With HSE06+D3, we obtain for ScOs2 (P63/mmc) a μ_spin(Os) of 0.20 μB.
Calculations on Cs1 O6 Os2 (Fd3̄m) with DFT (PBE) yield a μ_spin(Os) of 0.00 μB.
Calculations on hexagonal Laves phase YOs₂ with r2SCAN+rVV10 yield a μ_spin(Os) of 0.00 μB.
With vdW-DF-cx, we obtain for C14 LaOs₂ a μ_spin(Os) of 0.00 μB.
When Ca3 Li1 O6 Os1 (R-3c) is measured, the ordered moment is 2.2 μB (for Os, neutron powder diffraction). With r2SCAN+D4, we obtain for Ca3 Li1 O6 Os1 (R3̄c) a μ_spin(Os) of 1.31 μB.
Calculations on RbOs₂O₆ beta-pyrochlore with r2SCAN0 yield a μ_spin(Os) of 1.07 μB.